With HSE06, we obtain for the neutral P vacancy in orthorhombic ordered Ga0.25Al0.75P0.5As0.5 in Cmm2 (32-atom cell) a calculated widest gap near the Fermi level of 0.906 eV, a calculated gap between filled and empty levels of 0.092 eV, a net spin moment of the cell of 1 μB and a largest spin moment on one atom of 0.171 μB.
With GW (G₀W₀@r2SCAN), we obtain for a neutral Si-on-Ge antisite defect (site 8 of 8) in orthorhombic Ge2Si in Pmm2 (48-atom cell) a calculated widest gap near the Fermi level of 0.622 eV and a calculated gap between filled and empty levels of 0.622 eV.
With HSE06, we obtain for a Ca dopant on a Na site in monoclinic K2NaInBr4 in P2/m (1 in 4) a calculated widest gap near the Fermi level of 3.338 eV, a calculated gap between filled and empty levels of 0.000 eV, a net spin moment of the cell of 1 μB and a largest spin moment on one atom of 0.074 μB.
With GW (G₀W₀@PBEsol), we obtain for monoclinic ordered Hf0.5Zr0.5GeO4 in Pm a calculated widest gap near the Fermi level of 3.943 eV and a calculated gap between filled and empty levels of 3.943 eV.
With HSE06, we obtain for α-PbO2-type tin dioxide in Pbcn a calculated widest gap near the Fermi level of 3.218 eV and a calculated gap between filled and empty levels of 3.218 eV. When SnO2 (Pbcn) is measured, the band gap is 3.74 eV (film, optical transmission).
With mBJ, we obtain for monoclinic Al6P3AsSb2 in Pm a calculated widest gap near the Fermi level of 1.393 eV and a calculated gap between filled and empty levels of 1.393 eV.
With AM05, we obtain for a neutral Zn interstitial in Rb2CaZn2Se4 in C2/m (36-atom cell) a calculated widest gap near the Fermi level of 1.389 eV and a calculated gap between filled and empty levels of 1.389 eV.
Calculations on an I dopant on a Cl site (site 2 of 3) in triclinic TiN3Cl3 in P-1 (1 in 12) with optB86b-vdW yield a calculated widest gap near the Fermi level of 1.719 eV and a calculated gap between filled and empty levels of 1.719 eV.